Compound & Symmetry & Case & experiment & Theory & Remark & Result \\
\hline
TlScS2 & P63/mmc & - & band gap = 1.51 eV (optical) & hybrid DFT (HSE06) & - & calculated E$_g$ 1.34 eV \\
SnGe & Pmm2 & -1% uniaxial strain along [010] & - & DFT-PBE & - & a-axis length 4.388 Å; b lattice parameter 4.347 Å; unit-cell edge length c 12.49 Å; crystal density 5.335 g/cc; mean nearest-neighbour (NN) spacing 2.654 Å; minimum first-shell distance around Sn 2.676 Å \\
WRe3O12 & Pmm2 & - & - & optB88-vdW & doubtful & DOS within ~0.4 eV of E$_F$ 0.355 states/eV per atom \\
NbSe$_3$Ta & P2$_1$/m, No. 11 & -1.5% uniaxial strain along [010] & - & DFT-PBE & - & DOS within ~0.2 eV of E$_F$ 0.426 states/eV per atom; energy difference ΔE with respect to the unstrained lattice 1.745 meV/atom; longitudinal stress in uniaxial tension (+) or compression (−) -1.896 GPa \\
iridium & - & - & bulk modulus = 364 GPa & DFT-PBEsol & - & incompressibility 391 GPa \\
Si3C2Ge & Cmc21 & - & - & GFN1-xTB (tight binding) & doubtful: it relaxed to a cell whose proportions differ from the given one's by over 8% & DOS within ~0.4 eV of E$_F$ 0.311 states/eV per atom \\
anatase titanium dioxide & I4$_1$/amd, No. 141 & -1.5% biaxial strain in the (100) plane & unstrained TiO2 (I41/amd): volume = 11.37 Å³/atom (298 K, diffraction) & DFT-PBEsol & - & cell volume per atom 11.1 Å³/atom \\
La2LuAlO6 & C2/m & -3.6% uniaxial strain along [010], other dimensions held & - & DFT-PBEsol & doubtful & m$_h$* (harmonic average over directions) 1.250 mₑ \\
δ-AuSn & P6$_3$/mmc, No. 194 & - & - & PW91 & without LO-TO splitting & maximum zone-center phonon frequency (no LO-TO splitting) 155 cm-1 \\
CuPt-ordered InAlP2 & R3m & -3.6% biaxial strain in the (0001) plane & - & PW91 & - & effective mass of electrons 0.30 mₑ \\
CHfN$_2$Ti$_2$ & P3m1, No. 156 & - & - & PET-OMAD-S (machine-learned potential) & - & lowest optical-branch frequency at the BZ center (negative for an imaginary mode) 144.5 cm-1 \\
ordered MgS$_{0.5}$Se$_{0.5}$ & P3m1, No. 156 & - & - & DFT-PBE & - & calculated minimum direct energy gap 2.664 eV \\
Rb2S3 & Cmc21 & on the lattice of Cs2S3 & - & HSE06@PBE & - & calculated E$_g$ 2.38 eV \\
titanium nitride & - & - & density = 5.4 g/cm³ (cubic, 293 K), a = 4.235 Å (NaCl type) & DFT (LDA) & - & crystal density 5.641 g/cc; mean nearest-neighbour (NN) spacing 2.088 Å; a-axis length 4.177 Å; average nearest-neighbor distance at the 6-coordinate Ti site 2.088 Å \\
Sn4SeS3 & Pm & - & SnS0.75Se0.25 (alloy, orthorhombic, Pnma): smallest direct gap = 1.2 eV (film, UV-Vis transmission) & LDA (VWN) & - & calculated minimum direct energy gap 0.825 eV \\
CdGaInS$_4$ & P222, No. 16 & on the lattice of CdInGaSe4 & unstrained CdGaInS4 (phase not stated): smallest direct gap = 2.85 eV (single crystal, 77 K, optical absorption edge) & DFT (r2SCAN) & - & calculated minimum direct energy gap 1.549 eV \\